| formula | symmetry | theory | result | experiment |
|---|---|---|---|---|
| BaLa2ZnS5 | I4/mcm | DFT-PBE | net magnetic moment 0.00 μB/atom | - |
| Ti2Ni4Al3 | R-3m | DFT-PBE | volume 13.7 Å³/atom | - |
| CaFeVO5 | C2/c | r2SCAN+U | largest atomic moment 3.81 μB; magnetisation 0.00 T; lead of parallel spins over the best other order -157 meV per magnetic atom | - |
| B2PS | P-3m1 | DD-r2SCANH | excess of the least direct gap over the band gap by DD-r2SCANH 1.47 eV | - |
| KCo4O8 | P21/m | hybrid DFT (HSE06) | calculated least direct gap 1.59 eV; density 5.33 g/cm³ | - |
| Hf8Fe4B | Fd-3m | DFT (r2SCAN) | volume 17.6 Å³/atom | - |
| magnesium sulfate | I-4 | hybrid DFT (HSE06) | volume 17.6 Å³/atom | MgSO4 (Pnma): volume = 11.30 Å³/atom (4 K, diffraction) |
| Fe4BeB | P4/mcc | DFT (r2SCAN) | volume 9.7 Å³/atom | - |